Calculated properties

formula; space group; functional; remark; computed energy gap [eV]; experimental value
Sr2SnO4; Cmce, orthorhombic; G0W0 with spin-orbit coupling; -; 5.25; optical gap 4.6 eV (roughly, at an unstated temperature, by optical absorption)
CuB6Se2; C2/c, monoclinic; HSE; -; 1.55; -
SnGeSeS; Pmc21, orthorhombic; HSE; -; 0.80; -
Zn2PdO3; P42/mmc, tetragonal; HSE; -; 2.04; -
HfW2O8; P-3m1, trigonal; HSE; -; 5.31; -
HfSn3O8; Pmmm, orthorhombic; r²SCAN; -; 2.37; -
Cu4B4TeSe7; P2, monoclinic; HSE; -; 2.23; -
Cd2InAsS2; Cmc21, orthorhombic; HSE; -; 1.01; -
GeBr2; P21/m, monoclinic; HSE; -; 1.76; -
InTaO3; Fd-3m, cubic; r²SCANh; -; 0.00; -
PbHg3Ti4O12; Im-3; DD-RSH-CAM with spin-orbit coupling; -; 3.30; band gap 2.12 eV (cubic A-site-ordered quadruple perovskite, powder, UV-Vis-NIR absorption)
Ca2Mg2(CN2)N2; Pnma, orthorhombic; HSE; -; 2.18; -
Co3IrGe3Sb6Te3; R-3, rhombohedral; HSE; -; 0.83; -
ZnBeTe2; P3m1, trigonal; r²SCAN; -; 1.99; -
LiSc3Se4; R-3m, rhombohedral; HSE; -; 0.00; -
NaIrB; P4/nmm; r²SCAN; -; 0.00; -
Li3(O2)F; R-3c; HSE; -; 5.64; -
Rb5Na2Er3(IO3)F15; P3m1, trigonal; HSE; 4f levels left out; 6.44; -
KNaSn2Cl6; R3, rhombohedral; DD-r²SCANH with spin-orbit coupling; -; 5.14; -
Ir2Si3S3; R-3, rhombohedral; HSE; -; 1.76; -
KV4O8; I4/m, tetragonal; HSE; -; 1.63; -
YTiRuO6; P1, triclinic; r²SCAN; -; 1.12; -
CaCoAl4As2; R-3m; r²SCAN; -; 0.00; -
ScOF; P21/m, monoclinic; HSE; -; 6.40; -
RbNiO2; Pbca; r²SCAN+U; -; 1.79; -
La17Sc15O48; P-1, triclinic; HSE; -; 5.76; -
GaGeAs; Pmn21, orthorhombic; HSE; -; 1.14; -
La2BeAl2O7; P-421m; HSE; -; 6.15; -
CO2-III; Cmce, orthorhombic; HSE; -; 8.27; -
ScHf2Ir2PtSnBiTe; Imm2, orthorhombic; HSE; -; 0.41; -
CuTa3O8; P-1; HSE; -; 2.11; -
OsTeSe; P213, cubic; HSE; -; 0.67; -